Calculated properties

Compound	Symmetry	System	experimental value	Functional	Remark	Result
AlW<sub>3</sub>	P4/mmm, tetragonal	on the lattice of Nb3Al	-	DFT-LDA	-	electronic DOS in a window of about ±0.2 eV centered on the Fermi energy 0.921 states/eV per atom; mean carrier speed at the Fermi energy 3.218 10⁵ m/s
AgCl	R3m	-	AgCl (Fm-3m): volume = 21.33 Å³/atom (diffraction)	r²SCAN	-	volume 26.7 A^3/atom
CsIBr6	P-1	-	-	GGA-PBEsol	-	volume 39.0 A^3/atom
MnNaCsH<sub>6</sub>	F-43m, cubic	-	-	MACE-MPA-0 (machine-learned potential)	-	formation enthalpy -0.09 eV/atom
C<sub>14</sub>H<sub>10</sub>Br<sub>4</sub>FeS<sub>9</sub>	P-1, triclinic	at 4 GPa	-	rVV10+SOC	-	net magnetic moment μ 0.13 μ_B/atom
ZnPb<sub>5</sub>Se<sub>6</sub>	C2/m, monoclinic	+2% uniaxial strain along [001]	-	HSE	-	calculated direct band gap 1.190 eV
AgCuY<sub>2</sub>O<sub>4</sub>	P-6m2, hexagonal	-	-	DFT-LDA	-	calculated bandgap 2.47 eV
ordered Tl<sub>2</sub>Cd<sub>0.5</sub>Hg<sub>0.5</sub>SiSe<sub>4</sub>	P-42m, tetragonal	on the lattice of Tl4CdHgSi2Te8	-	evGW0@r²SCAN	doubtful	imaginary refractive index (589 nm) 0.025
Sn<sub>2</sub>Ni<sub>2</sub>Np	I4/mmm, tetragonal	-	-	PET-OMat-S (machine-learned potential)	-	volume 20.0 A^3/atom
Ir<sub>6</sub>MnMo	P-6m2, hexagonal	-	-	vdW-DF-cx	not the ground state; doubtful: it includes the strain energy of another functional's geometry	formation enthalpy -0.24 eV/atom
Zn<sub>2</sub>IrMgO<sub>6</sub>	R3, rhombohedral	-	-	r²SCAN	-	cell parameter a 5.168 Å; length of lattice vector c 13.59 Å; ρ<sub>calc</sub> 7.025 g/cm3
SnV<sub>2</sub>PtS<sub>8</sub>	P2/m, monoclinic	-	-	r²SCAN+D3(BJ)	-	formation enthalpy -0.73 eV/atom
GaCo<sub>4</sub>Fe<sub>8</sub>Ge<sub>3</sub>	P-43m, cubic	-	-	AM05	-	net magnetic moment μ 1.24 μ_B/atom
Au5Al3	P4/mmm	-	-	r²SCAN	-	calculated bandgap 0.00 eV
ScFeCr2O6	R3	-	-	MS-PBEl	not the ground state	net magnetic moment μ 1.10 μ_B/atom
RuCr<sub>3</sub>V<sub>2</sub>	R-3m, rhombohedral	on the lattice of Ta2Cr3Ru	-	r²SCAN+SOC	-	net magnetic moment μ 0.27 μ_B/atom
Li<sub>2</sub>CN<sub>2</sub>	I4/mmm, tetragonal	-	highest zone-centre phonon = 2035 cm⁻¹ (powder, diffuse-reflectance FTIR)	GGA-PBEsol	without LO-TO splitting	highest Γ-point phonon frequency 2072 cm^-1
PbSnLi<sub>8</sub>O<sub>8</sub>	Amm2, orthorhombic	-	-	GW (G₀W₀@HSE06)	-	calculated direct band gap 4.716 eV
In2Ga2AsSb3	P4mm	-	-	GGA-PBEsol	-	calculated bandgap 0.00 eV
NbMnFeGa	P-43m	-	-	GGA-PBEsol	-	formation enthalpy -0.25 eV/atom
PtFe<sub>7</sub>	Pmmm, orthorhombic	-	-	DFT-LDA	-	net magnetic moment μ 2.27 μ_B/atom
AgPt<sub>5</sub>	P4/mmm, tetragonal	-0.8% biaxial strain in the (100) plane	-	WC	-	electronic DOS in a window of about ±0.2 eV centered on the Fermi energy 1.443 states/eV per atom
PdIrSi	P4/nmm, tetragonal	-	-	r²SCAN-L	-	volume 14.4 A^3/atom
Mo15Sn2Se19	R-3c	-2% biaxial strain in the (0001) plane	-	DFT-LDA	-	calculated bandgap 0.00 eV